[r²SCAN] MnPdGe (P-62m): maximum local magnetic moment = 3.90 Bohr magnetons, volume magnetization μ0M = 0.92 T, abs(P(EF)) = 1 %, energetic preference for ferromagnetism over the lowest-lying alternative ordering = 9 meV per magnetic atom [measured: saturation moment per atom = 1.167 μB (powder, 6 K, saturation magnetization)]
[r²SCAN] ThOs4B4 (No. 86): magnetic moment per atom = 0.0 Bohr magnetons per atom
[r²SCAN+rVV10] Ti2AuZnSb3 (No. 131) (remark: the magnetic order is undecided): maximum local magnetic moment = 0.19 Bohr magnetons, volume magnetization μ0M = 0.01 T, abs(P(EF)) = 1 %, energetic preference for ferromagnetism over the lowest-lying alternative ordering = -1 meV per magnetic atom
[r²SCAN] Ni10Co7Fe6Si7O40 (No. 1): calculated density = 5.28 g/cm^3, decomposition energy (negative if stable) = 34 meV atom⁻¹, cohesive energy = 5.45 eV/atom
[r²SCAN] CaCo4N4 (No. 87), (110) surface: work function φ = 1.9 eV
[PBEsol] ScMg3W6Si8 (P1): bulk modulus K = 177 GPa
[r²SCAN] Ta36Os8C35 (No. 147), spin-restricted: bulk modulus K = 336 GPa
[r²SCAN] LiBaLaIrO6 (No. 216): calculated density = 7.63 g/cm^3, cohesive energy = 5.44 eV/atom